DFT results

At the HSE06 level, antifluorite sodium selenide (space group Fm-3m) (on the r2SCAN+rVV10 structure) shows a computed direct band gap of 3.05 eV. At the DD-r²SCANH with spin-orbit coupling level, CsCuZrS3 (cesium copper zirconium sulfide) (space group Cmcm) (on the r2SCAN structure) shows a computed E_g of 1.74 eV. Experiment gives it a band gap of 1.42 eV (diffuse reflectance). At the optB88-vdW level, magnesite (magnesium carbonate) shows an elastic constant C33 of 153 GPa, an elastic constant C44 of 56.3 GPa and an elastic constant C66 of 92.2 GPa. Experiment gives MgCO3 (R-3c) a C33 of 156 GPa (magnesite), a C44 of 54.8 GPa (magnesite) and a C66 of 93 GPa (Brillouin scattering). According to B3LYP, Th3P4-type hafnium(IV) nitride has a formation energy from the elements of -1.60 eV/atom. At the MACE-MPA-0 (a learned potential that was trained on PBE), at its own relaxed structure and not DFT's level, C14 ScMn2 shows a formation energy from the elements of -0.14 eV/atom. At the CAM-B3LYP level, orthorhombic silicon diselenide (on the r2SCAN+rVV10 structure) shows a computed direct band gap of 5.67 eV. At the HSE06 level, C49 zirconium disilicide shows a volume per atom of 16.5 A^3/atom. When it is measured, the volume is 16.71 Å³/atom (diffraction). According to HSEsol, theta-Fe4Al13 has a total magnetic moment per atom of 0.08 μ_B/atom. At the PBE0 level, the Ca-Bi compound CaBi2 (space group Cmcm) shows a volume per atom of 31.0 A^3/atom. Experiment gives CaBi2 (Cmcm) a volume of 30.82 Å³/atom (diffraction). According to r²SCAN, KGaSnSe4 (space group I222) has a formation energy from the elements of -0.84 eV/atom. At the BLYP level, orthorhombic perovskite samarium orthoferrite shows a cell parameter a of 5.773 angstrom, a unit cell dimension b of 7.806 angstrom and a c lattice constant of 5.452 angstrom. Measurements on it find a = 5.595, b = 7.707, c = 5.399 Å (powder XRD, on the paper's own axes). At the QSGW level, Tl2TeBr6 (space group P4/mnc) (on the r2SCAN+rVV10 structure) shows a computed direct band gap of 3.93 eV. Experimentally, it has an optical gap of 2.06 eV (optical).